| Compound | Symmetry | System | Theory | Remark | Result | observed |
|---|---|---|---|---|---|---|
| Cd$_2$HgBe$_2$S$_5$ (cadmium mercury beryllium sulfide) | R3m | - | r2SCAN meta-GGA | - | hole conductivity effective mass (directional harmonic mean) 0.619 m_e | - |
| intermetallic Y$_3$PdIn$_2$ | P-3m1 | - | HSE12s | - | calculated band gap 0.0 eV | - |
| RbCsAg$_3$AuP$_2$ | Cm | - | HISS+SOC | - | calculated band gap 1.7 eV | - |
| CaMg2P2O8 | P-3 | - | r2SCAN meta-GGA | - | calculated density 2.658 g cm⁻³; mean nearest-neighbour (NN) spacing 1.654 Å; lattice constant a 5.152 Å; c 7.575 Å; ⟨d$_{NN}$⟩ (Ca site, 6-fold coordination) 2.395 Å | - |
| intermetallic TaMoIr$_2$ | Pmmm | - | r2SCAN meta-GGA | - | E$_f$ -0.5 eV/atom | - |
| iron thiochromite (FeCr$_2$S$_4$) | C2/m | at p = 6 GPa | HSE03 | - | calculated band gap 0.0 eV | - |
| CaScPO | Pmma | - | DFT (PBEsol) | - | calculated band gap 0.0 eV | - |
| SiSn | P6$_3$mc | biaxially strained by -1.5% in the (0001) plane | GFN1-xTB (tight binding) | - | atomic volume 27 Å3/atom | - |
| ZnInGaSe3Te | P1 | - | DFT (PBEsol) | - | calculated band gap 1.0 eV | - |
| NiAs-type cobaltous sulfide | - | - | HSE06 hybrid DFT | without LO-TO splitting | highest phonon wavenumber at q = 0 (without LO–TO splitting) 326 cm^-1 | - |
| Cu3Au-type HfPt$_3$ | - | biaxially strained by -2.25% in the (001) plane | DFT-LDA | - | atomic volume 15 Å3/atom | unstrained HfPt3 (P63/mmc): volume 15.83 Å³/atom (diffraction) |
| AlB$_2$PAs$_2$ | Imm2 | - | PET-MAD-S 1.6 (machine-learned potential) | - | Voigt–Reuss–Hill shear modulus 79.19 GPa; Hill-averaged Young's modulus 189.3 GPa; ν (Hill average) 0.196; Vickers hardness predicted by an empirical model 11.96 GPa; longitudinal sound speed in the polycrystalline material 7.190 km s⁻¹; transverse sound velocity v$_t$ of the polycrystalline aggregate 4.423 km s⁻¹ | - |
| InSnSb (indium tin antimonide) | P3m1 | -1.5% uniaxial deformation along [0001] | HSE06 hybrid DFT | - | DOS within ~0.2 eV of E$_F$ 0.312 states/eV per atom | - |
| rubidium hexafluorotantalate(V) (RbTaF$_6$) | Fm-3m | +1% uniaxial deformation along [111] | DFT (PBEsol) | without LO-TO splitting | highest phonon wavenumber at q = 0 (without LO–TO splitting) 681 cm^-1 | - |
| intermetallic MgLaCd$_2$ | Fm-3m | - | MACE-MPA-0 (machine-learned potential) | - | E$_f$ -0.3 eV/atom | - |
| BaHgBiH | P4/nmm | - | DFT (PBEsol) | without LO-TO splitting | highest phonon wavenumber at q = 0 (without LO–TO splitting) 631 cm^-1 | - |
| Li$_2$ThSnSe$_4$ (lithium thorium tin selenide) | P2/m | biaxially strained by -1% in the (001) plane | r2SCAN meta-GGA | without LO-TO splitting | highest phonon wavenumber at q = 0 (without LO–TO splitting) 241 cm^-1 | - |
| Mg3CdTe2S2 | Cmm2 | - | DFT-LDA | - | ε$_s$ 8 | - |
| Mg2CdSe2Te | Cmc21 | -3% uniaxial strain along [100] | optB86b-vdW | - | calculated min. direct gap 1.708 eV | - |
| Cs$_2$ZrBr$_3$Cl$_3$ | P1 | - | WC | doubtful | hole conductivity effective mass (directional harmonic mean) 1.945 m_e | - |
| KLuO$_2$ (potassium lutetium oxide) | P6$_3$/mmc | - | PBEsol0 | - | calculated band gap 6.0 eV | - |
| InGa$_2$AlAs$_4$ (indium gallium aluminum arsenide) | Pmm2 | biaxially strained by -0.8% in the (001) plane | r²SCAN+D3(BJ) | - | atomic volume 24 Å3/atom | - |
| Hg$_2$GeTe$_4$ | I-4 | - | HSE06 hybrid DFT | - | E$_f$ -0.2 eV/atom | - |
| BaSrAlTaO6 | F-43m | - | HSE06 hybrid DFT | doubtful: it includes the strain energy of another functional's geometry | E$_{mix}$ (ref. Sr$_2$AlTaO$_6$ and Ba$_2$AlTaO$_6$, both Fm-3m) 7.266 meV/atom | - |
| intermetallic Pd$_3$Cu | I4/mmm | - | HSE06 hybrid DFT | - | calculated band gap 0.0 eV | - |
| intermetallic TiTaCu$_2$ | P2/m | - | SG4 | - | E$_f$ 0.2 eV/atom | - |
| intermetallic TiAuZnAl | Pmmm | - | PBEsol+DMFT | - | largest paramagnetic-state d-shell local moment at long times 0.256 μ_B; largest instantaneous d-shell magnetic moment 1.714 μ_B; mass enhancement factor 1.210 | - |
| intermetallic LaZr$_2$CoIr | Cmcm | - | r2SCAN meta-GGA | - | E$_f$ -0.5 eV/atom | - |
| SrPt3Al2 | P6/mmm | - | HSE06 hybrid DFT | without LO-TO splitting | highest phonon wavenumber at q = 0 (without LO–TO splitting) 376 cm^-1 | - |
| BeS | F-43m | on the lattice of BeSe | DFT (PBEsol) | - | ε$_s$ 9 | - |
| hexagonal moly disilicide | - | biaxially strained by +1.2% in the (10-10) plane | B1WC | - | calculated min. direct gap 1.298 eV | - |
| Zn2HfO4 | Imma | - | SevenNet-l3i5+D3(BJ) (machine-learned potential) | - | softest optical mode frequency at q = 0 (negative if unstable) 29.31 cm^-1 | - |